Calculated properties

Q: What does AM05 give for a neutral O vacancy (site 1 of 2) in In2GaAlO6 [R3] (40-atom cell)?
A: The calculated widest band gap in the vicinity of the Fermi level is 1.357 eV and the calculated electronic gap between occupied and empty levels is 1.357 eV.

Q: What does HSE06@PBE give for a neutral missing O atom (v_O) (next to 1 Ge, 1 Si and 1 Sn) in Ge1 O8 Si2 Sn1 [Immm, orthorhombic] (36-atom host supercell)?
A: The calculated widest band gap in the vicinity of the Fermi level is 3.359 eV and the calculated electronic gap between occupied and empty levels is 3.359 eV.

Q: What does PBEsol give for a 2D form of Cr2 Ge1 Se6 Si1?
A: The calculated widest band gap in the vicinity of the Fermi level is 0.892 eV and the calculated electronic gap between occupied and empty levels is 0.892 eV.

Task: estimate the PBEsol result for Pb substituting for Li in CsLiMoO4 [F-43m] (1 in 4).
Answer: calculated widest band gap in the vicinity of the Fermi level 3.688 eV and calculated electronic gap between occupied and empty levels 0.000 eV
When undoped CsLiMoO4 (F-43m) is measured, the optical gap is 4.2 eV (single crystal, optical absorption edge).

Task: estimate the WC result for A-lanthanum(III) oxide.
Answer: calculated widest band gap in the vicinity of the Fermi level 3.772 eV and calculated electronic gap between occupied and empty levels 3.772 eV
As measured, La2O3 (P-3m1) has a band gap of 5.8 eV (hexagonal).

Q: What does PBE0 give for Ti substituting for Ga in Li3SrGaTe4 [P-43m] (1 in 4) (remark: doubtful)?
A: The calculated widest band gap in the vicinity of the Fermi level is 2.045 eV and the total spin moment per cell is 1 Bohr magnetons.

Q: What does PBEsol give for a neutral missing As atom (v_As) (site 4 of 5) in Al6 As5 P1 [P3m1, trigonal] (48-atom host supercell) (remark: doubtful)?
A: The calculated widest band gap in the vicinity of the Fermi level is 0.273 eV.

Q: What does BLYP give for Ba3ZrSn2O9 [P4/mmm]?
A: The calculated widest band gap in the vicinity of the Fermi level is 1.301 eV and the calculated electronic gap between occupied and empty levels is 1.301 eV.

Task: estimate the HSE06@PBE result for In2SeS [R3m].
Answer: calculated widest band gap in the vicinity of the Fermi level 1.116 eV and calculated electronic gap between occupied and empty levels 1.116 eV

Task: estimate the HSE06@PBE result for a 2D form of silicon monophosphide (SiP).
Answer: calculated widest band gap in the vicinity of the Fermi level 2.606 eV and calculated electronic gap between occupied and empty levels 2.606 eV

Task: estimate the HSE06 result for Li6SbBi [R-3m] (under -0.5% of biaxial strain in the (0001) plane ({111} on the underlying cubic axes)).
Answer: calculated widest band gap in the vicinity of the Fermi level 0.960 eV and calculated electronic gap between occupied and empty levels 0.960 eV

Q: What does PBE0@PBE give for a neutral Sn-on-Si antisite in Mg2SnSiN4 [I-4] (40-atom cell)?
A: The calculated widest band gap in the vicinity of the Fermi level is 3.809 eV and the calculated electronic gap between occupied and empty levels is 3.809 eV.